Simulation summary

According to PBEsol, the point defect N_O (1-fold site) in ordered Ba0.5Sr0.5SO4 in No. 164 (1 in every 24 substituted) has a substitutional energy of 5.2 eV.
According to PBEsol, the (110) surface plane of HfIr3Sc2 in No. 123 (8.8 Å thick film) has a specific surface energy of 2.0 J/m^2.
According to HSE12, Cr4Ni in Fmmm has a theoretical E_gap of 0.0 eV.
According to r²SCAN+D3(BJ), the point defect As_Se (site 3 of 3) in ordered TaSe1.5Te0.5 in No. 187 (1 in every 18 substituted) has an a of 3.504 Å, a lattice parameter c of 26.42 Å, an average of the 3 shortest interatomic distances from the doping site of 2.562 Å and an atomic volume change ΔΩ/Ω_0 of -0.034 %.
According to PBEsol, BaSb2P in C2/m has a density of states within about 0.4 eV of the Fermi energy of 0.159 states/eV per atom.
At the r2SCAN level, the (100) surface plane of GaNi3Pt4 in No. 139 (3.8 Å thick film) shows a density of states within about 0.2 eV of the Fermi energy of 0.908 states/eV per atom, a spin polarization P close to the Fermi level of -66.54 % and a largest single-site spin moment (m_max) of 1.239 μB.
At the MACE-MPA-0 (machine-learned potential) level, the (001) surface plane of Au3Yb in No. 59 (5.2 Å thick film) (remark: doubtful: the cells may differ in a second way, such as a distortion that only some of them made, so their differences needn't come from the stated change) shows a specific surface energy of 0.6 J/m^2.
According to PBEsol, AlB2-type B2Cr in No. 191 has a density of states within about 0.4 eV of the Fermi energy of 0.744 states/eV per atom, a spin polarization P close to the Fermi level of 44.09 % and a largest single-site spin moment (m_max) of 0.607 μB. Experimentally, it has an ordered moment of 0.5 μB (hexagonal C32 (AlB2-type), single crystal, for Cr, neutron scattering).